Ge1 O8 Ti3 [P312], -4.5% uniaxial strain along [0001], other dimensions held by GFN1-xTB (tight binding) (remark: without LO-TO splitting) -> maximum zone-center phonon frequency (no LO-TO splitting) 961 1/cm
ceria (CeO2) [Fm-3m], +1% biaxial strain in the (111) plane by SevenNet-0 (machine-learned potential) -> strain-induced change in total energy 1.596 meV per atom, average of the two in-plane principal stresses (tension taken as positive) 1.855 GPa
Mn1 S1 Se1 [P2/m] by TPSS -> net magnetization 0.94 Bohr magnetons per atom
Ga1 In1 Mn6 N2 [P4/mmm], -4.5% biaxial strain in the (001) plane by GGA-PBEsol -> net magnetization 0.74 Bohr magnetons per atom
Ir2PtPdSi4 [Pm], -2.4% biaxial strain in the (001) plane by GGA-PBEsol -> d_max from Pt to its first coordination shell 2.996 angstrom, perpendicular strain ε⊥ along the (001) normal 2.228 %
Ag4 Al1 Cr3 O8 [C2/m] by PBE+U -> maximum local spin moment 2.950 Bohr magnetons
Ru2 Ti1 W1 [P4/mmm], +3% biaxial strain in the (001) plane, other dimensions held by PW91 -> electronic DOS in a window of about ±0.2 eV centered on the Fermi energy 0.798 states/eV per atom, mean Fermi velocity ⟨vF⟩ 3.887 10⁵ m/s
fluorite-type SiO₂ [Fm3̄m] by GGA-PBE -> cell volume per atom 8.0 A^3/atom; vs measured: SiO2 (P3221): volume = 13.03 Å³/atom (diffraction)